tetragonal K₂LiAg₃V₂O₈ [P4̄] was studied in TASK, where its calculated electronic band gap equals 2.81 eV.
monoclinic NaO₂Br [P2₁/c] was studied in HISS, where its calculated electronic band gap equals 4.57 eV.
Within HISS, a (001) film of AuBiTe (about 10 Å thick (on the ordered crystal's own axes), with In for the outermost Bi) (remark: doubtful: so small a gap may close between the k-points) is found to have a calculated electronic band gap of 0.05 eV.
The (100) surface of Li2AgAsS4 [I-42m] (5.5 Å film) was studied in HSE, where its calculated electronic band gap equals 3.17 eV.
Within N12, the (010) surface plane of monoclinic Ag₂SiSe₃ [P2₁/c] (3.4 Å thick film) is found to have a calculated electronic band gap of 1.84 eV.
Within r²SCAN, the (110) surface plane of orthorhombic ScZr₂Co [Pnma] (7.6 Å thick film) is found to have a calculated electronic band gap of 0.00 eV.
orthorhombic CsKPtTe₂ [Imm2] was studied in HSE, where its calculated electronic band gap equals 1.65 eV.
Within GGA-PBEsol, monoclinic FeHgO [C2/m] is found to have a calculated electronic band gap of 0.00 eV.
rhombohedral Hf₂S₃ [R3̄] was studied in GGA-PBEsol, where its calculated electronic band gap equals 0.00 eV.
Within HSEsol, the (001) surface plane of orthorhombic YbNiGa [Pnma] (11.0 Å thick film) is found to have a calculated electronic band gap of 0.00 eV.
Within PBEsol+DMFT, orthorhombic CrCo₇Rh [Imm2] is found to have a calculated electronic band gap of 0.00 eV.
The (112̄0) surface plane of hexagonal YNbN₂ [P6₃/mmc] (4.7 Å thick film) was studied in DFT-LDA, where its calculated electronic band gap equals 0.00 eV.
Within HSE, the (001) surface plane of monoclinic CaBi₂O₄ [C2/m] (12.2 Å thick film) is found to have a calculated electronic band gap of 3.24 eV.
A sheet of InBr3 [C2/m] (3 layers) was studied in HSE06+D3, where its calculated electronic band gap equals 3.99 eV.
Within HSE12s, the (112̄0) surface plane of hexagonal TaVB₄ [P6/mmm] (7.6 Å thick film) is found to have a calculated electronic band gap of 0.00 eV.
Within HSE, the (001) surface plane of monoclinic ordered Zr₀.₅Ti₀.₅O₂ [P2₁] (15.3 Å thick film) is found to have a calculated electronic band gap of 3.42 eV. Experiment gives bulk Zr0.5Ti0.5O2 (alloy, Pbcn) a band gap of 3.65 eV (diffuse reflectance at room temperature).